DFT results

compound & space group & system & functional & remark & result & experimental value \\
\hline
Pb$_{5}$GaMn$_{6}$Zr & #187 & - & r²SCAN & not the ground state & theoretical band gap 0.00 eV & - \\
WTiS$_{2}$Se$_{2}$ & #164 & - & LDA & - & enthalpy of formation -0.98 eV atom⁻¹ & - \\
cubic calcium metasilicate perovskite & - & biaxial ε$_{∥}$ = -1.5%, (001) plane & AM05 & - & energy relative to the unstrained structure 5.450 meV/atom; average in-plane stress (σ$_{xx}$ + σ$_{yy}$)/2 (tensile > 0) -6.422 GPa & - \\
Be4RuGe & F-43m & - & HSEsol & - & theoretical band gap 0.00 eV & - \\
Pd$_{8}$Os & #139 & - & r²SCAN & - & volume per atom 14.8 Å³/atom & - \\
CH$_{7}$N$_{7}$O$_{4}$ & #7 & - & HISS & doubtful & hole effective mass m$_{h}$* harmonically averaged over directions 4.360 m_e & - \\
C$_{10}$H$_{22}$MnN$_{4}$O$_{16}$P$_{4}$ & #2 & under an applied pressure of 2.5 GPa & r2SCAN+rVV10 & - & distance from P to its farthest first-shell neighbor 1.574 Å; volume strain ε$_{V}$ -7.740 % & - \\
C$_{4}$H$_{11}$NO$_{2}$Te & #31 & - & r2SCAN+D4 & - & theoretical min. direct gap 3.110 eV & - \\
Au$_{2}$GeSe$_{3}$ & #36 & biaxial ε$_{∥}$ = +1.5%, (100) plane & rev-vdW-DF2 & - & hole effective mass m$_{h}$* harmonically averaged over directions 1.010 m_e; energy relative to the unstrained structure 1.355 meV/atom; average in-plane stress (σ$_{xx}$ + σ$_{yy}$)/2 (tensile > 0) 0.610 GPa & - \\
Al$_{2}$In$_{2}$PbSrTe$_{8}$ & #89 & - & r²SCAN & - & theoretical band gap 1.15 eV & - \\
ZrTi3Co2Pb2 & Pm & - & PET-OMat-S (machine-learned potential) & - & G$_{H}$ 42.30 GPa; E$_{VRH}$ 111.0 GPa; polycrystalline Poisson's ratio ν (Hill average) 0.312; longitudinal wave speed c$_{L}$ in a polycrystal 4.261 km/s; aggregate shear-wave velocity V$_{S}$ 2.228 km/s; Debye temperature from elastic wave velocities 279.6 K & - \\
NiCoRu$_{5}$ & #160 & - & PBEsol+DMFT & - & largest local d moment surviving at long times in the paramagnet 0.813 Bohr magnetons; instantaneous d-shell moment (maximum over sites) 1.657 Bohr magnetons; quasiparticle mass enhancement 1/Z 1.623 & - \\
C$_{6}$H$_{4}$S$_{4}$ & #2 & under an applied pressure of 0.5 GPa & r2SCAN+D3(BJ) & - & volume per atom 13.6 Å³/atom & C6H4S4 (P-1) at ambient pressure: volume = 14.46 Å³/atom (100 K, diffraction) \\
Ir3Ge7-type molybdenum antimonide & - & - & GGA-PBEsol & - & volume per atom 21.7 Å³/atom & - \\
Nb$_{3}$TiSSe$_{7}$ & #156 & - & HSE06+D3(BJ) & - & theoretical band gap 0.00 eV & - \\
Zr$_{3}$Hf$_{3}$Y$_{4}$O$_{18}$ & #8 & under an applied pressure of 7.5 GPa & DD-r2SCANH & - & theoretical band gap 5.32 eV & - \\
AuTl$_{2}$K$_{3}$O$_{2}$Te & #115 & - & HISS & doubtful & hole effective mass m$_{h}$* harmonically averaged over directions 0.787 m_e & - \\
NaAlS2 & P-3m1 & - & r²SCAN & - & lowest zone-center optical phonon frequency (negative if imaginary) 138.6 cm^-1 & - \\
MgBeZn4S6 & Cm & +2% uniaxial strain along [100] & PET-OMat-S (machine-learned potential) & - & energy relative to the unstrained structure 2.087 meV/atom; tension-positive uniaxial stress 1.710 GPa & - \\
SnY$_{4}$La$_{4}$Ge$_{3}$S$_{2}$ & #38 & - & GGA-PBEsol & - & D(E) averaged from about 0.4 eV below to about 0.4 eV above E$_{F}$ 0.686 states/eV per atom & - \\
lanthanum fluoride selenide & #194 & biaxial ε$_{∥}$ = +1%, (0001) plane & GGA-PBEsol & - & theoretical min. direct gap 1.529 eV & unstrained LaSeF (P63/mmc): band gap = 2.81 eV (powder, diffuse reflectance) \\
MoTiWS$_{6}$ & #156 & - & r2SCAN+D3(BJ) & - & volume per atom 18.2 Å³/atom & - \\
C6H8O4 & P1 & - & TASK & doubtful & hole effective mass m$_{h}$* harmonically averaged over directions 5.225 m_e & - \\
In4AlP4Sb & Imm2 & at 2 GPa & HSEsol & - & energy at which optical absorption first reaches 10 per micrometre 2.572 eV; R at 589 nm 30.57 %; index of refraction at 589 nm 3.455; index of refraction at 193 nm 1.422; extinction coefficient at 193 nm 2.650 & - \\
NiCs$_{2}$F$_{5}$ & #123 & - & r2SCAN+rVV10 & - & enthalpy of formation -2.65 eV atom⁻¹ & - \\
Cu$_{3}$AsSe$_{4}$ & #121 & strained +5.4% in shear between [100] and [001] & PBEsol+D3(BJ) & - & D(E) averaged from about 0.2 eV below to about 0.2 eV above E$_{F}$ 0.329 states/eV per atom & - \\
IrRu$_{2}$Ti$_{3}$ & #139 & biaxial ε$_{∥}$ = +2.4%, (001) plane & TPSS & - & D(E) averaged from about 0.4 eV below to about 0.4 eV above E$_{F}$ 0.890 states/eV per atom & - \\
Pt$_{2}$Zr$_{2}$Te$_{3}$Se$_{5}$ & #6 & +1.6% [010] uniaxial strain, lateral dimensions fixed & LDA & - & D(E) averaged from about 0.4 eV below to about 0.4 eV above E$_{F}$ 0.228 states/eV per atom & - \\
Au4TeSeS6 & P1 & on the lattice of Ag4TeSeS6 & GGA-PBEsol & - & energy at which optical absorption first reaches 10 per micrometre 1.048 eV; R at 589 nm 43.48 %; index of refraction at 589 nm 3.882; extinction coefficient at 589 nm 1.909; index of refraction at 193 nm 1.627; extinction coefficient at 193 nm 1.803 & - \\
VWTe$_{4}$ & #8 & - & r2SCAN+rVV10 & - & enthalpy of formation -0.23 eV atom⁻¹ & - \\
InZn$_{3}$Y$_{4}$ & #166 & biaxial ε$_{∥}$ = +1%, (11-20) plane & r²SCAN & - & c lattice constant 25.36 Å; density 5.760 g/cm3; avg. NN distance r$_{NN}$ 3.070 Å; shortest center-to-vertex distance in the Zn coordination polyhedron 3.054 Å; distance from Zn to its farthest first-shell neighbor 3.668 Å; strain component in the direction normal to (11-20) -0.579 % & - \\
Bi2S3 & P31c & -1.6% biaxial strain in the (0001) plane & HSE & - & volume per atom 26.0 Å³/atom & unstrained Bi2S3 (Pnma): volume = 25.36 Å³/atom (diffraction) \\